Computed values

DFT-LDA gives B2 AuZn in No. 221 a volume of 14.8 Å³ per atom. As measured, AuZn (Pm-3m) has a volume of 15.48 Å³/atom (diffraction).

DFT (PBEsol) predicts that 2H-CuAlO2 in P63/mmc (at 8 GPa) has a volume of 9.5 Å³ per atom. Experiment gives CuAlO2 (P63/mmc) at ambient pressure a volume of 9.99 Å³/atom (diffraction).

DFT (PBEsol) gives Si8CGe7 in No. 5 (+0.75% biaxial strain in the (001) plane) a volume of 19.8 Å³ per atom.

PBE+D3(BJ) predicts that antimony selenide (Sb2Se3) in No. 62 (+1% biaxial strain in the (100) plane) has a volume of 26.7 Å³ per atom. Experimentally, unstrained Sb2Se3 (Pnma) has a volume of 27.09 Å³/atom (diffraction).

DFT (r2SCAN) gives Eu2CrMnBi4 in No. 44 a volume of 28.5 Å³ per atom.

DFT (PBE) gives Li3La in No. 221 a volume of 27.2 Å³ per atom.

PBEsol+D3(BJ) predicts that sinoite (disilicon dinitride oxide) (-2.4% biaxial strain in the (001) plane) has a volume of 11.2 Å³ per atom. As measured, unstrained Si2N2O (Cmc21) has a volume of 11.82 Å³/atom (diffraction).

DFT (r2SCAN) predicts that L10 MnGa in P4/mmm (at 6 GPa) has a volume of 12.9 Å³ per atom.